Calculations on the (010) surface of MgCu2O3 (Pmmn) (9.5 Å film) with PBEsol yield a mean density of states in a window of roughly ±0.2 eV centred on EF of 0.474 states/eV per atom, a DOS spin polarization near EF of 1.38 % and a maximum spin magnetic moment on a single atom of 0.306 μB. With PBE, we obtain for a substitutional Si impurity at the Al site in trigonal Sc₂AlN₃ (P3̄m1, No. 164) (site fraction 1/4) (remark: doubtful: it includes the strain energy of another functional's geometry) a substitutional energy of 1.70 eV. With BLYP, we obtain for orthorhombic TiGeSi(1 1 0) (F222, No. 22) (film 8.4 angstroms in thickness) a work function φ of 3.70 eV. With PBE, we obtain for rhombohedral MgNiO₂(112̄0) (R3̄m, No. 166) (film 8.9 angstroms in thickness) a maximum spin magnetic moment on a single atom of 1.553 μB. With PBEsol, we obtain for orthorhombic Cs₃AuGe₄ (Pmmn, No. 59) a formation enthalpy of -0.30 eV per atom. Calculations on orthorhombic Ti₂MoSi₆(0 0 1) (C222, No. 21) (film 13.0 angstroms in thickness) with PET-MAD-S 1.6 (machine-learned potential) yield a surface energy γ of 1.93 J m⁻². Calculations on cubic WAl₁₂(0 0 1) (Im3̄, No. 204) (film 3.8 angstroms in thickness) with PBEsol (remark: doubtful) yield a mean density of states in a window of roughly ±0.2 eV centred on EF of 0.652 states/eV per atom. Calculations on a (110) film of Fe3Ga (about 8 Å thick, with Ru for the outermost Fe) with PBEsol yield a mean density of states in a window of roughly ±0.2 eV centred on EF of 1.010 states/eV per atom, a DOS spin polarization near EF of 0.64 % and a maximum spin magnetic moment on a single atom of 2.247 μB. With LDA, we obtain for InVSe4 (P2/m) a mean density of states in a window of roughly ±0.2 eV centred on EF of 0.571 states/eV per atom, a DOS spin polarization near EF of 18.31 % and a maximum spin magnetic moment on a single atom of 0.356 μB. Calculations on β-iron monoboride(0 0 1) (Pnma, No. 62) (film 7.9 angstroms in thickness) with PBEsol yield a magnetization M of 0.81 μB per atom. Calculations on orthorhombic ordered Cs₀.₅Rb₀.₅O(1 0 0) (Imm2, No. 44) (film 6.3 angstroms in thickness) with PBE+D4 yield a VBM depth below vacuum of 1.91 eV. Calculations on a substitutional Zn impurity at the Ge site in tetragonal WGeSi (I4mm, No. 107) (site fraction 1/9) with SevenNet-0 (machine-learned potential) yield a substitutional energy of 0.43 eV. With PBE+D3(BJ), we obtain for a freestanding sheet of monoclinic SnSiS₂Te₂ (Pm, No. 6) (layer count 1) an energy of cleavage of 0.38 J m⁻². Calculations on a substitutional Hg impurity at the Ga site in rhombohedral ordered Ga₀.₂₅Al₀.₇₅Sb (R3m, No. 160) (site fraction 1/4) with PET-OMat-S (machine-learned potential) yield a substitutional energy of 0.80 eV. With PBEsol, we obtain for the (001) surface of rock-salt InP (Fm-3m) (16.4 Å film) a mean nearest-neighbor separation of 2.697 angstrom, a film thickness measured between the outermost atomic centers of 13.81 angstrom and a minimum nearest-neighbour distance of 2.688 angstrom. Calculations on trigonal IrCo₂Ni (P3m1, No. 156) with PBEsol yield a lattice parameter a of 2.583 angstrom and a unit-cell parameter c of 16.12 angstrom. Experiment gives Cd0.2Zn0.8Se (alloy, zincblende, F-43m) a band gap of 2.37 eV (film, 300 K, spectroscopic ellipsometry). Calculations on tetragonal ordered Cd₀.₂Zn₀.₈Se(1 0 0) (I4̄m2, No. 119) (film 8.1 angstroms in thickness) with vdW-DF-cx yield a calculated minimum direct band gap of 1.962 eV. Calculations on neutral Si on the Ge site in rhombohedral ordered Ge₀.₂₅Si₀.₇₅ (R3m, No. 160) (Si-rich limit, 28-atom supercell) with SevenNet-0 (machine-learned potential) yield an E_form of -0.01 eV. With rVV10, we obtain for neutral interstitial Pb in trigonal Pb₂Bi₂Te₅ (P3̄m1, No. 164) (36-atom supercell, referenced to the pure elements) an E_form of 0.43 eV. With LDA, we obtain for Bi2Sb2S3Te3 (Cm) a calculated bandgap of 0.38 eV. Calculations on a (0 1 0)-oriented surface of lautite (CuAsS) (film 3.8 angstroms in thickness) with PBE yield a work function φ of 4.99 eV. Calculations on 2H-metallic silver(0001) (film 4.7 angstroms in thickness) with PBEsol yield a mean density of states in a window of roughly ±0.2 eV centred on EF of 0.292 states/eV per atom. With PBE, we obtain for neutral Sb on the Ge site in a sheet of GST-124 (cell size N_atoms = 28) (remark: doubtful) a work function φ of 4.01 eV. With PBEsol, we obtain for a (110)-oriented slab of CoPt (t ≈ 11 Å, outermost Pt atoms replaced with Al) a mean density of states in a window of roughly ±0.2 eV centred on EF of 1.324 states/eV per atom and a maximum spin magnetic moment on a single atom of 1.710 μB.